Calculated properties

Q: What does GGA-PBEsol give for the (001) surface of rock-salt RbH (space group Fm-3m) (11.9 Å thick film)?
A: The valence band maximum below the vacuum level is 3.5 eV.

Q: What does AM05 give for a neutral Ni vacancy in NiSi2 (space group Fm-3m) (24-atom cell, Ni-rich) (remark: doubtful: it includes the strain energy of another functional's geometry)?
A: The E_f is 2.5 eV.

Q: What does LDA give for Zn_{Ge}⁰ (site 2 of 2) in MgZnGe2O6 (space group R3) (40 atoms per supercell)?
A: The calculated largest gap near E_F is 2.702 eV and the calculated energy separation between the highest filled and lowest empty states is 0.166 eV.

Task: estimate the PBE+D3(BJ) result for a 2D form of 1T-HfSe2 (thickness of 3 layers).
Answer: E_vac − E_CBM 5.1 eV

Q: What does GGA-PBEsol give for As_{Se} in Cd3ZnSe4 (space group P-43m) (site fraction 1/16)?
A: The a is 5.968 Å, the average distance from the impurity site to the 4 nearest atoms is 2.526 Å and the ΔV/V (per-atom volumes) is -0.263 %.

Q: What does GGA-PBE give for Mg_{Zn} in ZnGeO3 ilmenite (site fraction 1/8)?
A: The a is 5.040 Å, the cell length c is 14.06 Å, the average distance from the impurity site to the 3 nearest atoms is 2.052 Å and the ΔV/V (per-atom volumes) is -0.303 %.

Task: estimate the GGA-PBE result for a 2D form of Ge2TeSe.
Answer: mixing enthalpy ΔH_mix with respect to GeSe and GeTe in the same 2D structure 6.878 meV atom⁻¹

Task: estimate the WC result for a 2D form of Ge4Te3Se (remark: doubtful: it includes the strain energy of another functional's geometry).
Answer: mixing enthalpy ΔH_mix with respect to GeSe and GeTe in the same 2D structure 8.261 meV atom⁻¹

Q: What does MACE-MPA-0 (machine-learned potential) give for the (001) surface of orthorhombic NiGe (11.5 Å thick film)?
A: The surface energy is 1.2 J/m².

Task: estimate the HSEsol result for InN.
Answer: calculated band gap E_g 0.6 eV
In the lab, it shows a band gap of 0.7 eV (photoluminescence).

Q: What does RPBE give for the (100) surface of YSc2InN4 (space group I4/mmm) (11.6 Å thick film) (remark: doubtful: it includes the strain energy of another functional's geometry)?
A: The surface energy is 0.7 J/m².

Q: What does GGA-PBEsol give for Sn_{Sb} in Al5As4Sb (space group I-4) (site fraction 1/4) (remark: doubtful: it includes the strain energy of another functional's geometry)?
A: The substitutional energy is 1.5 eV.

Q: What does GGA-PBEsol give for the (001) surface of pyrite CoS2 (8.1 Å thick film)?
A: The surface energy is 0.5 J/m².

Task: estimate the r²SCAN result for YInSc2Al2N6 (space group C2) (remark: doubtful: it includes the strain energy of another functional's geometry).
Answer: formation energy from the elements -1.4 eV atom⁻¹

Q: What does GGA-PBE give for the (110) surface of AgPS3 (space group C2/m) (11.3 Å thick film)?
A: The avg. NN distance r_NN is 2.138 Å, the distance between the top and bottom atomic planes of the slab is 9.420 Å and the shortest nearest-neighbor distance is 1.990 Å.

Task: estimate the LDA result for a 2D form of MoSeTe (space group P63mc) (thickness of 3 layers) (remark: doubtful).
Answer: E_vac − E_CBM 5.6 eV

Task: estimate the GGA-PBE result for the (010) surface of orthorhombic CrAs (7.2 Å thick film).
Answer: surface energy 1.2 J/m²

Q: What does PW91 give for the (100) surface of AgInS2 (space group Pna21) (10.5 Å film) (remark: doubtful: it includes the strain energy of another functional's geometry)?
A: The surface energy is 0.3 J/m².

Task: estimate the GGA-PBE result for the (11-20) surface of AgAlTe2 (space group P3m1) (4.4 Å thick film).
Answer: valence band maximum below the vacuum level 5.6 eV

Task: estimate the GGA-PBEsol result for Zr_{Hf} in cubic Laves phase HfZn2 (site fraction 1/8).
Answer: near-Fermi-level density of states (DOS, window half-width ≈ 0.4 eV) 0.927 states/eV per atom

Q: What does SevenNet-0 (machine-learned potential) give for Zn_{In} in ScInGa2O6 (space group R3) (site fraction 1/4)?
A: The substitutional energy is 1.4 eV.

Q: What does PBE+D3(BJ) give for As_{Se} (next to 3 Bi) in MnBi2Se2Te2 (space group P1) (site fraction 1/8)?
A: The a is 4.093 Å, the cell parameter along the b axis is 4.153 Å, the cell length c is 13.22 Å, the average distance from the impurity site to the 3 nearest atoms is 2.822 Å and the ΔV/V (per-atom volumes) is -1.002 %.

Q: What does GGA-PBEsol give for the (110) surface of zincblende MgSe (8.4 Å thick film)?
A: The E_vac − E_CBM is 3.5 eV.

Task: estimate the RPBE result for the (11-20) surface of InGaTe2 (space group R-3m) (6.3 Å film).
Answer: electron work function 4.2 eV